DFT results

[r2SCAN+rVV10] monoclinic K2HgZn2SnTe6 in C2/c, temperature: 300: lattice thermal conductivity along the most conductive direction at 300 K (BTE, r2SCAN) = 0.33 W/m·K, isotope-pure κph at T = 300 K, averaged over directions (BTE, r2SCAN) = 0.28 W/m·K, four-phonon scattering rate of heat-carrying phonons normalized to their total rate at 300 K (Boltzmann equation, r2SCAN functional) = 20.2 %, r2SCAN BTE mean free path Λ50 at 50% thermal conductivity accumulation at 300 K = 9.8 nm, r2SCAN phonon thermal conductivity in the a direction at 300 K from Boltzmann transport theory = 0.33 W/m·K, b-axis lattice thermal conductivity at 300 K from the Boltzmann transport equation with r2SCAN = 0.30 W/m·K
[at 0 K, r2SCAN+rVV10] monoclinic BaSr2SnS4 in Cm: largest linear electro-optic coefficient at constant strain = 10.32 pm/V, constant-strain EO figure of merit n³r in the most favorable direction = 142.6 pm/V, highest ratio of constant-strain n³r to relative permittivity along the field = 10.06 pm/V
[vdW-DF3-opt2] Ba3Pd3Al2 in P-62m: net magnetic moment μ = 0.00 μB/atom
[r2SCAN+U] α-V2O5: ion-clamped dielectric constant = 4.93, lowest optical phonon frequency = 66 cm^-1, highest zone-centre vibrational frequency including the LO shift = 1110 cm^-1, maximum principal refractive index n_max = 2.41, largest principal Born effective charge of V = 6.60 e; vs experimental value: electronic permittivity = 4
[r2SCAN+rVV10] rhombohedral NiPtS2Br2 in R-3m (remark: without scattering by spins): r2SCAN phonon thermal conductivity in the a direction at 300 K from Boltzmann transport theory = 41.17 W/m·K, b-axis lattice thermal conductivity at 300 K from the Boltzmann transport equation with r2SCAN = 41.17 W/m·K, phonon thermal conductivity along the c axis at 300 K from r2SCAN Boltzmann transport calculations = 0.82 W/m·K, isotope-pure κph at T = 300 K, averaged over directions (BTE, r2SCAN) = 28.40 W/m·K, lattice thermal conductivity along the most conductive direction at 300 K (dispersion-corrected r2SCAN) = 41.2 W/m·K
[r2SCAN+rVV10] cubic CuTe in Fm-3m: G-modulus = 28 GPa, Young's modulus = 75 GPa
[r²SCAN] Ba3Hf2O7 in I4/mmm: static relative permittivity = 30.1
[r2SCAN+rVV10] Nd2Te3 in Pnma: atomic volume = 32.5 Å3/atom; vs experimental value: volume = 31.72 Å³/atom (153 K, diffraction)